DFT results

Y6NiSb2 (P-62m, hexagonal), V(Y)^0 (11-fold site), 27-atom supercell, referenced to the pure elements | GGA-PBEsol | energy of formation: 2.03 eV
LiPd2 (Fd-3m, cubic), V(Li)^0, Li-rich limit, 24-atom supercell | GGA-PBEsol (remark: doubtful) | energy of formation: 2.60 eV
Ga2Si2O7 (P2_1/c, monoclinic), (010) surface plane, thickness t = 9.4 Å | BEEF-vdW | calculated smallest valence-to-conduction band gap at the same k-point: 2.738 eV
Ba3Ga2 (C2/c, monoclinic), (110) surface plane, thickness t = 18.4 Å | PET-OMat-S (machine-learned potential) | surface energy γ: 0.24 J m⁻²
Sc3SbSe2 (C2/c, monoclinic), Te(Se) (site 1 of 2), 1/12 substitution | HSE | ΔE_sub: 0.93 eV
UHg2 (P6/mmm, hexagonal) | LDA | total magnetic moment per atom: 1.02 Bohr magnetons per atom
NaAcTe2 (R-3m, rhombohedral), (11-20) surface plane, thickness t = 7.1 Å | N12-SX (remark: doubtful: it includes the strain energy of another functional's geometry) | surface energy γ: 0.61 J m⁻²
A15 V3Pd, Mo(V), with 8.33% molybdenum | GGA-PBEsol | density of states N(E) averaged over approximately E_F ± 0.4 eV: 1.314 states/eV per atom
Cs2Pt2NiSe4 (Fmmm, orthorhombic) | GGA-PBEsol | bulk modulus: 21 GPa
GeBrAt (P3m1, trigonal), Se(At), 1/9 substitution | HSE | calculated maximum gap around the Fermi energy: 2.218 eV | calculated energy gap between occupied and unoccupied states: 0.000 eV
Cu3Sn (P6_3/mmc, hexagonal), (10-10) surface plane, thickness t = 9.5 Å | HSE (remark: doubtful) | density of states N(E) averaged over approximately E_F ± 0.2 eV: 0.303 states/eV per atom
LaZr2CrN4 (P2_1/m, monoclinic), O(N) (next to 1 Cr), 1/16 substitution | r²SCAN | ΔE_sub: -1.90 eV
TaMoB, (001) film, with a thickness of about 8 Å, orientation given in the ordered crystal's own axes | GGA-PBEsol | density of states N(E) averaged over approximately E_F ± 0.2 eV: 0.703 states/eV per atom
InAl2PAs2 (P3m1), neutral As-on-In antisite (next to 3 As and 1 P), 48-atom cell, from the pure elements | PET-OMat-S (machine-learned potential) | energy of formation: 1.28 eV
ε-Au3In | mBEEF | mean atomic volume: 17.9 Å3/atom [measured: volume 17.98 Å³/atom (diffraction)]
VCr5W2 (C2, monoclinic) | r²SCAN | theoretical density: 11.05 g cm⁻³ | mean nearest-neighbour distance: 2.517 Å | a-axis length: 5.104 Å | unit-cell edge length b: 8.293 Å | lattice constant c: 5.113 Å | conventional-cell β: 109.5 deg
double perovskite LiLa2ReO6, (010) surface plane, thickness t = 5.7 Å | SevenNet-l3i5 (machine-learned potential) | surface energy γ: 0.97 J m⁻²
Ag9Cu (P2/m, monoclinic) | r²SCAN+SOC (remark: doubtful: it includes the strain energy of another functional's geometry) | formation enthalpy: 0.04 eV per atom
B2 ScAu, (110) surface plane, thickness t = 9.5 Å | r²SCAN+SOC | WF: 3.73 eV
FeIr2 (C2/m), (100) surface, 9.3 Å film | HSE (remark: not the ground state) | calculated E_gap: 0.00 eV
Ni3Al (P63/mmc), neutral Al vacancy, 24-atom cell, Ni-rich | LDA (remark: doubtful: it includes the strain energy of another functional's geometry) | energy of formation: 2.54 eV
Mg6PtAg2 (P-3m1, trigonal) | WC | density of states N(E) averaged over approximately E_F ± 0.2 eV: 0.288 states/eV per atom
HfTi3C2As2 (P3m1, trigonal) | BLYP | density of states N(E) averaged over approximately E_F ± 0.4 eV: 0.563 states/eV per atom
MgYAl (P-62m), (10-10) surface, 6.3 Å film | HSE12s (remark: doubtful: it includes the strain energy of another functional's geometry) | surface energy γ: 1.41 J m⁻²